PBEsol+DMFT gives the (101) surface of NiBi4 [P4/nbm] (9.0 Å film) a largest lasting moment of a d shell in the paramagnet of 0.054 μB, a largest instantaneous moment of a d shell of 0.966 μB and a mass enhancement of the quasiparticles of 1.065.

HISS gives GaAl2P3 [C222_1, orthorhombic] a calculated smallest direct gap of 2.611 eV.

r2SCAN meta-GGA gives Zr3Rh2PdAlIn2 [Amm2, orthorhombic] a bulk modulus of 139 GPa.

r2SCAN meta-GGA gives the (100) facet of ruthenium diboride (RuB2) [Pmmn, orthorhombic] (5.7 Å slab) a mean distance to the nearest neighbour of 1.850 Å, a distance between the film's outermost nuclei of 4.121 Å and a shortest distance between two atoms of 1.700 Å.

r2SCAN meta-GGA predicts that Mg2Cd3Te5 [C2] has an energy of formation of -0.8 eV per atom.

r2SCAN meta-GGA predicts that a neutral interstitial lithium atom in Fr2KAgF6 [Fm-3m, cubic] (cell size N_atoms = 30) (remark: doubtful: the average over energy may be far from the value at the Fermi level itself, and can even change the other way) has a density of states within about 0.4 eV of the Fermi level of 0.392 states/eV per atom.

PET-OMAD-S (machine-learned potential) gives the (100) Rh2PtIn surface [I4/mmm, tetragonal] (6.0 Å slab) a surface energy of 1.8 J/m².

DFT (PBEsol) predicts that a neutral vacant calcium site in CaPd2O4 [I4_1/a, tetragonal] (pure-element reservoirs, 28-atom supercell) (remark: doubtful: it relaxed to a cell whose proportions differ from the given one's by over 8%) has a defect formation energy of 9.0 eV.

r2SCAN meta-GGA predicts that a neutral vacant platinum site (site 5 of 5) in NbMoPt14 [P4/mmm, tetragonal] (cell size N_atoms = 32) has a density of states within about 0.4 eV of the Fermi level of 0.822 states/eV per atom.

DFT (PBEsol) predicts that a silicon dopant on a phosphorus site in hexagonal bismuth orthophosphate [P3_121, trigonal] (1/6 substitution) has a substitution energy of 1.4 eV.

PET-OMAD-S (machine-learned potential) gives the (100) Y3Rh surface [Pnma, orthorhombic] (10.6 Å slab) a surface energy of 1.2 J/m².

Experiment gives bulk YNbO4 (monoclinic fergusonite, C2/c) a band gap of 4.55 eV (powder, UV-vis diffuse reflectance). DFT-LDA gives the (001) T-yttrium orthoniobate surface (13.6 Å slab) a calculated band gap of 3.8 eV.

optB88-vdW gives a neutral vacant lanthanum site (site 1 of 2) in Ca3La3Pd4 [C2, monoclinic] (cell size N_atoms = 30) a density of states within about 0.4 eV of the Fermi level of 0.647 states/eV per atom.

HSE12 gives a tantalum dopant on a niobium site in NbVInC [P-3m1, trigonal] (1/8 substitution) a density of states within about 0.4 eV of the Fermi level of 0.356 states/eV per atom.

HSE06 hybrid DFT predicts that the (101) SrAl2Te4 surface [P4/nbm, tetragonal] (7.7 Å slab) has an electron affinity of 3.3 eV.

DFT-LDA gives NaAgF2 [C2/m, monoclinic] (remark: doubtful: it includes the strain energy of another functional's geometry) an energy of formation of -1.9 eV per atom.

r²SCAN+D3(BJ)-ATM predicts that Bi3Sb9Se10Cl2Te6 [P1] (far pair) (remark: doubtful: the cells may differ in a second way, such as a distortion that only some of them made, so their differences needn't come from the stated change) has an interaction energy of the pair (negative for attraction) of -0.334 eV.

HISS predicts that La8AsTe4S3 [R-3m] has a density of states within about 0.4 eV of the Fermi level of 0.336 states/eV per atom.

r2SCAN meta-GGA predicts that Ag2BiInS4 [Pmn2_1, orthorhombic] has a lattice constant a of 9.198 Å, a lattice constant b of 6.853 Å and a lattice constant c of 6.530 Å.

PET-OMAD-S+D3(BJ) (machine-learned potential) predicts that BiSb3SeTe5 [Cm, monoclinic] has a lowest optical phonon at the zone centre (negative if imaginary) of 41.69 cm⁻¹.

r²SCAN+SOC gives the (010) surface of Ti2NbMo3 [Amm2] (8.7 Å film) (remark: doubtful: it includes the strain energy of another functional's geometry) a surface energy of 2.5 J/m².

r2SCAN meta-GGA gives ordered Sr1.5Ca1.5Sn5 [C2, monoclinic] a mean distance from Sr to its 9 nearest neighbours of 3.480 Å and a mean distance from Ca to its 9 nearest neighbours of 3.473 Å.

DFT (PBEsol) gives the (110) MgYPdAu surface [F-43m, cubic] (4.8 Å slab) a surface energy of 1.1 J/m².

HSE06 hybrid DFT predicts that a neutral germanium-on-aluminum antisite defect (site 1 of 3) in Al5Ge [Cmmm, orthorhombic] (cell size N_atoms = 36) has a density of states within about 0.4 eV of the Fermi level of 0.350 states/eV per atom.

HSE06 hybrid DFT gives a neutral Pt vacancy in PtIn6 [P4/mmm] (28-atom cell, Pt-rich) (remark: doubtful: it includes the strain energy of another functional's geometry) a defect formation energy of 1.6 eV.

r²SCAN+SOC gives the (110) Ir4Al surface [I4/m, tetragonal] (8.5 Å slab) a surface energy of 3.0 J/m².

PBEsol+SOC gives a 2D sheet of ordered Hf0.8Ti0.2S0.2Se1.8 an ionization potential of 5.5 eV.

DFT (PBEsol) gives ordered Cd0.25Hg0.75S0.5Te0.25Se0.25 [Amm2, orthorhombic] a shear modulus (Hill average) of 13.97 GPa, a Young's modulus (Hill average) of 38.49 GPa, a highest zone-centre vibration of the computed cell of 261.0 cm⁻¹, an energy of mixing from CdHg3S2Te2 and CdHg3S2Se2 in the Amm2 structure of 9.876 meV/atom, a Poisson's ratio (Hill average) of 0.377 and a longitudinal speed of sound in a polycrystal of 3.134 km/s.

r2SCAN meta-GGA gives Hg2Mg4SSe5 [Cm, monoclinic] a mean electron mass of 0.19 electron masses.

vdW-DF-cx predicts that a neutral vacant germanium site (site 2 of 2) in ordered TiPtGe0.5Si0.5 [R3m, rhombohedral] (cell size N_atoms = 48) (remark: doubtful) has a net spin moment of the cell of 0.204 μB and a largest spin moment on one atom of 0.042 μB.

r2SCAN meta-GGA gives ordered In0.5Ga0.5AlBSb3 [C2, monoclinic] a bulk modulus of 62 GPa.

HISS gives the (110) surface of Cu5Al4 [I4/mmm] (22.2 Å film) a work function of 4.5 eV.